DFT results

| Formula | Space group | Case | Method | Remark | Atomic volume [Å³/atom] | experiment |
|---|---|---|---|---|---|---|
| CaZn4 | No. 139 | - | PET-MAD-S 1.6 (machine-learned potential) | doubtful: it relaxed to a cell whose proportions differ from the given one's by over 8% | 18.4 | - |
| MoMn2Al | No. 225 | biaxial ε_∥ = -3%, (001) plane | PBEsol | - | 12.0 | - |
| W2CrFe | No. 225 | - | LDA | - | 13.0 | - |
| ordered Ga0.75Al0.25P0.25As0.75 | No. 25 | - | r2SCAN | - | 22.1 | - |
| ordered W0.5Mo0.5Ni | No. 6 | - | EAM (force field) | - | 13.9 | - |
| Mg2ZnS2Se | Cmc21 | - | PBEsol | - | 22.5 | - |
| MgAg2SnSe4 | P-42m | +3% uniaxial strain along [001] | r2SCAN | - | 27.5 | - |
| BaCaGeS4 | No. 11 | - | rev-vdW-DF2 | - | 25.3 | - |
| GaAl2P3 | P3m1 | at 2 GPa | PET-MAD-S 1.6 (machine-learned potential) | - | 19.9 | - |
| Ba | No. 229 | - | mBEEF | - | 66.8 | volume 62.50 Å³/atom (5 K, diffraction) |
| NiIn6 | No. 123 | - | r2SCAN | - | 23.4 | - |
| Cd3Hg3Se5Te | P3m1 | - | PET-OMAD-S (machine-learned potential) | - | 29.4 | - |